compound & symmetry & theory & result & experimental value \\
\hline
LuSb3F12 & Cm & DFT-HSE06 & calculated E$_g$^dir 6.33 eV & - \\
NaIn$_2$AlF$_6$ & Fm-3m, No. 225 & DFT-PBE & calculated E$_g$^dir 3.39 eV & - \\
LiBaIn$_2$Cl$_5$ & P-42m, No. 111 & r2SCANh & calculated E$_g$^dir 3.77 eV; density ρ 3.07 g/cm³; decomposition energy (negative if stable) 137 meV per atom & - \\
Ag$_3$TaS$_4$ & I-43m, No. 217 & DFT-HSE06 & calculated E$_g$^dir 2.51 eV & - \\
BaHB$_2$O$_4$(OH) & P1, No. 1 & DFT-HSE06 & calculated E$_g$^dir 7.25 eV & - \\
Li$_9$Pd$_2$O$_4$F$_5$ & Immm, No. 71 & DFT-HSE06 & calculated E$_g$^dir 4.19 eV & - \\
SiAs & P2/m & DFT-HSE06 & calculated E$_g$^dir 2.07 eV & SiAs (C2/m): band gap = 1.45 eV (powder, diffuse reflectance) \\
TiSn2O4 & P21/c & DFT-HSE06 & calculated E$_g$^dir 2.51 eV & TiSn2O4 (P42/mbc): band gap = 1.5 eV (powder, surface photovoltage spectroscopy) \\
Sb$_2$TeSe$_2$ & R3m, No. 160 & HSE06+D3 & calculated E$_g$^dir 0.68 eV; density ρ 6.33 g/cm³; decomposition energy (negative if stable) 12 meV per atom & - \\
stannite CuZn2GaSe4 & I-42m & r2SCANh & calculated E$_g$^dir 1.74 eV; density ρ 5.42 g/cm³; decomposition energy (negative if stable) 3 meV per atom & - \\
CuAlS2 & Pnma & DFT-PBE & calculated E$_g$^dir 1.68 eV & CuAlS2 (chalcopyrite, I-42d): band gap = 3.5 eV (direct) \\
AgBPO$_2$F$_5$ & P1, No. 1 & DFT-HSE06 & calculated E$_g$^dir 5.53 eV & - \\
cubic perovskite KMgF$_3$ & Pm-3m, No. 221 & DFT-PBE & calculated E$_g$^dir 7.28 eV & - \\
HgAu$_2$S$_4$ & P-1, No. 2 & DFT-HSE06 & calculated E$_g$^dir 0.47 eV & - \\
Y$_5$Si$_3$Te$_{12}$ & P2/m, No. 10 & DFT-HSE06 & calculated E$_g$^dir 1.45 eV & - \\
orthorhombic MoO$_3$ & - & DFT-HSE06 & calculated E$_g$^dir 4.24 eV & MoO3 (orthorhombic alpha-MoO3, Pnma): smallest direct gap = 3.2 eV (nanostructure, diffuse reflectance spectroscopy) \\
HfZrI6 & Pmm2 & DFT-HSE06 & calculated E$_g$^dir 0.39 eV & - \\
KFe$_3$O$_6$ & P6$_3$22, No. 182 & r2SCAN+U & calculated E$_g$^dir 1.24 eV & - \\
Sr$_3$Cr$_2$W$_2$O$_{12}$ & R3m, No. 160 & DFT-HSE06 & calculated E$_g$^dir 2.99 eV & - \\
NaIO3 & Pc & r2SCAN+rVV10 & calculated E$_g$^dir 3.42 eV & - \\
Hg$_2$ReO$_4$(OH) & P-1, No. 2 & DFT-HSE06 & calculated E$_g$^dir 3.50 eV & - \\
Fr$_3$AuSn$_4$ & Imm2, No. 44 & DFT-HSE06 & calculated E$_g$^dir 1.27 eV & - \\
Ag$_2$SnTe$_2$ & P-3m1, No. 164 & DFT-HSE06 & calculated E$_g$^dir 1.12 eV & - \\
K2NiCl6 & Fm-3m & DFT-PBE & calculated E$_g$^dir 0.57 eV & - \\